rutile stannic oxide, biaxially strained by -0.75% in the (100) plane by MACE-MPA-0 (machine-learned potential) => V/N 12.5 Å^3/atom [measured: unstrained SnO2 (P42/mnm): volume 11.92 Å³/atom (diffraction)]
Sn2NiF6 [P-3], spins alternating (0001) planes by B3LYP => magnetic moment per atom 0.00 μB/atom
Na$_2$ZnSiSe$_4$ [I$\bar{4}$2m] by DFT-PBEsol => average electron effective mass 0.19 m0
Ca2GeS4 [P21/m] by DFT-HSE06 => theoretical band gap 3.31 eV
Ta$_2$WPtSe$_8$ [P$\bar{6}$m2] by HSE06+D3(BJ) (remark: doubtful: it includes the strain energy of another functional's geometry) => formation energy from the elements -0.57 eV/atom
PtZr$_3$S$_6$Se$_2$ [R$\bar{3}$m], [0001] axis strained uniaxially by -0.8% by GFN1-xTB (tight binding) => strain energy E$_s$ 0.161 meV/atom, applied uniaxial stress (σ > 0 for tension) -0.263 GPa
CdHg3Zn3Te7 [R3m], -2.4% biaxial strain in the (0001) plane by DFT-r2SCAN => strain energy E$_s$ 9.872 meV/atom, mean in-plane normal stress in the tension-positive convention -2.023 GPa
Lu3S4 [C2/m] by DFT-r2SCAN => D(E) averaged from about 0.2 eV below to about 0.2 eV above E$_F$ 0.231 states/eV per atom